Calculated properties

compound	space group	case	theory	remark	result	experiment
Cd3 Hg1 In8 Se16	P$\bar{4}$m2, #115	-	r2SCAN+rVV10	-	B$_0$ 63 GPa	-
GdMg11TiSi11O36	Pm	-	r²SCAN	the magnetic order is undecided	net magnetic moment μ 0.1 μB/atom	-
I2 Na2 Sr1 Te1 (001) surface	P4/nmm, #129	-	band alignment (HSE06, as a correction to r2SCAN+rVV10)	-	lowest carrier injection barrier from InP calculated with the HSE06 hybrid functional -0.61 eV; VBO for holes coming from InP (HSE06, most stable face) -0.61 eV; E$_{CBM}$ − E$_{CBM}$(InP) for the most stable facet in HSE06 1.74 eV	-
As3 Ga1 Ge1 Zn1	C222$_1$, #20	-	G₀W₀@r2SCAN (with r2SCAN's spin-orbit coupling added)	-	calculated direct QP gap (G₀W₀+SOC) 1.06 eV; calculated E$_g$,dir − E$_g$ (G0W0+SOC) 0.00 eV	-
Hf2 O6 Ti1	P2$_1$/c, #14	-	r²SCAN	-	formation energy from the elements -3.6 eV/atom	-
1T-Li$_2$NiO$_2$	-	-	r2SCAN+U	-	maximum magnetic moment on an individual atom 1.69 μB; magnetization 0.00 T; min(E$_{non}$-FM) − E$_{FM}$ -1 meV per magnetic atom	-
Re$_2$O$_7$ (perrhenic anhydride)	P$\bar{1}$, #2	-	r²SCAN	-	calculated minimum direct band gap 3.20 eV	-
B2 La1 Lu1 O6	P$\bar{1}$, #2	-	r²SCAN	-	calculated band gap E$_g$ 5.2 eV	-
Li2 N3 Si1 Y1	C2/m, #12	-	HSE06	-	calculated minimum direct band gap 2.80 eV; calculated energy gap including spin-orbit interaction 2.74 eV	-
Br2 Si1 Te7 Y8 ($\bar{1}$21) surface	P$\bar{1}$, #2	-	r²SCAN	on (−121), next to Si and Y	kinetic barrier to dissociative adsorption of H$_2$ gas with the r2SCAN meta-GGA 0.3 eV; kinetic barrier to dissociation of surface-bound H$_2$ with the r2SCAN meta-GGA 0.54 eV; transition-state energy E$_{TS}$ for dissociative adsorption of H$_2$ (r²SCAN) 0.30 eV; r²SCAN co-adsorption energy of adjacent H$_2$ fragments -0.06 eV	-
B2 Mg1 O6 Pb1	R$\bar{3}$, #148	-	r²SCAN	-	shear modulus 75 GPa; Young modulus 191 GPa	-
H$_8$Si$_9$C$_4$O$_{15}$F$_6$	P1, #1	-	G₀W₀@r2SCAN, before the exciton	-	calculated fundamental gap from G0W0 without electron–hole interaction 7.82 eV	-
Be1 Mg1 O12 P4	C222$_1$, #20	-	HSE06	-	calculated band gap E$_g$ 7.7 eV	-
MnO$_2$ (manganese(IV) oxide)	Pnma, #62	-	r2SCAN+rVV10	-	mean atomic volume 9 A^3/atom	MnO2 (P42/mnm): volume 9.25 Å³/atom (diffraction)
BaSrSF2	Amm2	-	an estimate of Ce³⁺'s light (r2SCAN+U ΔSCF and a learned potential's force constants)	-	estimated Stokes shift for trivalent cerium 0.28 eV; est. emission FWHM per band (Ce³⁺ doublet, 300 K) 210 meV	-
Al1 C1 Y1	Cmcm, #63	-	r²SCAN	-	shear modulus 74 GPa; Young modulus 181 GPa	-
Ti7WSnO	C2221	(010) surface	r²SCAN	-	WF 4.1 eV	-
BeAl$_2$O$_4$ (beryllium aluminium oxide)	Fd$\bar{3}$m, #227	(100) surface plane	r²SCAN	-	IP 7.0 eV	-
As3 Be2 Ge2 Sb1 (11$\bar{2}$) surface	C2, #5	-	r²SCAN	may be polar	γ$_{surf}$ 0.9 J/m2	-
Ga2 Zr1	I4$_1$/amd, #141	-	r²SCAN	-	D$_{calc}$ 7.22 g/cm³; energy relative to the most stable decomposition products 30 meV per atom; cohesive energy per atom 4.40 eV/atom; density of states at the Fermi level 0.33 per eV per atom	-
As1 O5 Sb1	P2$_1$2$_1$2$_1$, #19	-	HSE06	-	calculated minimum direct band gap 3.99 eV	-
S1 Sc2 Zn1	Cmcm, #63	-	r²SCAN	-	D$_{calc}$ 4.21 g/cm³; energy relative to the most stable decomposition products 21 meV per atom; cohesive energy per atom 4.36 eV/atom; density of states at the Fermi level 0.58 per eV per atom	-
Hf5 O19 W3 (100) surface	P$\bar{1}$, #2	-	the study of adsorption in HSE06 (starting from r2SCAN's structures)	-	H$_2$O adsorption energy (HSE06) -1.02 eV; NH$_3$ adsorption energy (HSE06) -1.29 eV; HSE06 adsorption energy difference (H$_2$O minus NH$_3$) 0.27 eV	-
Cs1 Nb4 O10	P2$_1$/c, #14	-	r²SCAN	the magnetic order is undecided	net magnetic moment μ 0.1 μB/atom	-